First-principles data

Crystal & Space group & Case & Method & Remark & Mean atomic volume [Å3/atom] & experiment \\
\hline
ordered In$_{0.5}$Ga$_{0.5}$AlSe$_3$ & No. 8 & - & DFT (PBE) & - & 25.9 & - \\
NaLaSn$_2$O$_6$ & No. 123 & - & r2SCAN meta-GGA & - & 13.2 & - \\
SrCr3O7 & Pmmn & - & PBE+U & - & 14.0 & - \\
Fe$_2$H$_3$P$_3$O$_9$ & No. 176 & - & DFT (PBE) & not the ground state & 13.0 & volume 12.10 Å³/atom (diffraction) \\
ReS2Te2V & #187 & (0001)-plane biaxial strain: +1.5% & rev-vdW-DF2 & - & 20.6 & - \\
Au2In2SeS3 & C2 & - & DFT (PBEsol) & - & 23.8 & - \\
ordered Cd$_{0.25}$Mg$_{0.5}$Zn$_{0.25}$Te & No. 8 & - & r2SCAN meta-GGA & - & 32.8 & - \\
BaSrMn2O6 & P-6m2 & no spin & DFT (PBE) & - & 13.0 & - \\
PbZrO$_2$Se & No. 123 & 7.5 GPa & MACE-MPA-0 (machine-learned potential) & - & 18.4 & - \\
Pb2HgH6 & I4/mmm & - & PET-OMAD-S (machine-learned potential) & - & 12.2 & - \\
ordered Cd$_{0.5}$Zn$_{0.5}$O & No. 26 & +1% [100] uniaxial strain & DFT (PBE) & - & 14.6 & - \\
Nb2AgCu3 & P3m1 & - & SevenNet-0 (machine-learned potential) & - & 15.5 & - \\
Hf$_2$Ta$_2$NbC$_5$ & No. 166 & biaxial ε$_∥$ = +1%, (0001) plane & DFT (PBE) & - & 11.7 & - \\
PbHg$_2$ZnTe$_4$ & No. 25 & - & MACE-MPA-0 (machine-learned potential) & - & 38.0 & - \\
ordered Sc$_{0.5}$In$_{0.5}$N & No. 123 & -1% [001] uniaxial strain & DFT (PBEsol) & - & 12.0 & - \\
MnZnSb2O7 & C2 & -1.6% uniaxial strain along [010] & SevenNet-0 (machine-learned potential) & - & 14.9 & - \\